Simulation summary

At the PET-OMAD-S (machine-learned potential) level, SnInAu6Sc8 (space group C2/m) shows a V/N of 19.6 Å³ per atom.

At the SevenNet-0 (machine-learned potential) level, Sc7InN8 (space group R-3m) shows a V/N of 11.6 Å³ per atom.

At the r2SCAN+rVV10 level, WMoNb2V4Te16 (space group Amm2) shows a V/N of 26.2 Å³ per atom.

At the PBEsol level, RhRbCs2O6 (space group Fm-3m) (-1% biaxial strain in the (001) plane) shows a V/N of 18.3 Å³ per atom.

According to MS-B86bl, Pd7Ta (space group Fm-3m) has a V/N of 14.9 Å³ per atom.

At the SevenNet-0 (machine-learned potential) level, ZnSm2Si (space group P4/mmm) shows a V/N of 23.3 Å³ per atom.

At the PBEsol level, SnPb3S4 (space group Cmmm) (at 6 GPa) shows a V/N of 23.1 Å³ per atom.

At the PBEsol level, thoreaulite (SnTa2O6) (at 10 GPa) shows a V/N of 11.9 Å³ per atom. In the lab, SnTa2O6 (Cc) at ambient pressure shows a volume of 12.85 Å³/atom (diffraction).

At the PBEsol level, Tl2GeClBr5 (space group I4mm) shows a V/N of 28.2 Å³ per atom.

At the r2SCAN level, Pt6Eu2Si (space group C2/m) shows a V/N of 18.2 Å³ per atom.

According to r2SCAN+D3(BJ), C15H10O2 (space group P-1) (at 0.5 GPa) has a V/N of 8.9 Å³ per atom. In experiments on C15H10O2 (P-1) at ambient pressure, the volume is 9.78 Å³/atom (296 K, diffraction).

According to r2SCAN, AuAgMo16 (space group C2/m) (+1.6% uniaxial strain along [100]) has a V/N of 16.0 Å³ per atom.

At the PET-OMat-S (machine-learned potential) level, Ba6Se4S (space group C2/m) shows a V/N of 39.6 Å³ per atom.

According to PET-OMat-S (machine-learned potential), Al2Fe5Cr (space group I4/mmm) (+1.2% uniaxial strain along [001]) has a V/N of 11.4 Å³ per atom.

At the HSE06+D3(BJ) level, CH7N7O4 (space group Pc) (-2% biaxial strain in the (001) plane) (remark: doubtful: the cell isn't fully relaxed) shows a V/N of 9.2 Å³ per atom. Experiment gives unstrained CH7N7O4 (Pc) a volume of 9.59 Å³/atom (293 K, diffraction).

At the r2SCAN level, Ge2Bi2Te5 (space group P1) shows a V/N of 33.6 Å³ per atom.

At the vdW-DF2 level, Al2In4P3Sb2As (space group R3) (-0.75% biaxial strain in the (10-10) plane) shows a V/N of 29.7 Å³ per atom.

According to r2SCAN, CuV5 (space group P4/mmm) has a V/N of 13.0 Å³ per atom.

At the rev-vdW-DF2 level, V3Se2Te4 (space group P3m1) (no spin) shows a V/N of 23.5 Å³ per atom.

At the r2SCAN+D3(BJ)-ATM level, C9H6FNO3Se (space group P-1) shows a V/N of 10.8 Å³ per atom.

At the PBEsol level, In3Nb2Sc (space group Cmmm) shows a V/N of 19.6 Å³ per atom.

At the r2SCAN level, Ga2Ir3Ti5 (space group P3m1) shows a V/N of 15.5 Å³ per atom.

At the PET-OMAD-S+D3(BJ) (machine-learned potential) level, C3H5AuClN (space group P2_1/m) shows a V/N of 11.4 Å³ per atom.

At the r2SCAN+SOC level, SnHf2 (space group I4/mmm) (+1.5% biaxial strain in the (001) plane) shows a V/N of 22.0 Å³ per atom.

At the PET-MAD-S 1.6 (machine-learned potential) level, MgTl2CdF6 (space group P4/mmm) (at 3 GPa) shows a V/N of 14.8 Å³ per atom.

At the PET-OMAD-S (machine-learned potential) level, Al2In3As2Sb3 (space group Cm) (-2% biaxial strain in the (001) plane) shows a V/N of 29.0 Å³ per atom.

At the LDA level, Pd6FeHf (space group P4/mmm) shows a V/N of 14.4 Å³ per atom.

According to r2SCAN+rVV10, NiTa2Cl12 (space group P-1) (-2.4% uniaxial strain along [100]) has a V/N of 23.0 Å³ per atom.

According to HSE06, TlCs2Cl5 (space group I4mm) has a V/N of 38.6 Å³ per atom. As measured, TlCs2Cl5 (Pnma) has a volume of 32.49 Å³/atom (diffraction).

At the r2SCAN level, Rh3Zr2Y2 (space group R-3m) (+1% biaxial strain in the (0001) plane) shows a V/N of 21.4 Å³ per atom.

According to r2SCAN, Gd2Co2B3C (space group P1) has a V/N of 13.3 Å³ per atom.

According to HSE06, PbCs2F2Cl4 (space group I4/mmm) has a V/N of 31.3 Å³ per atom.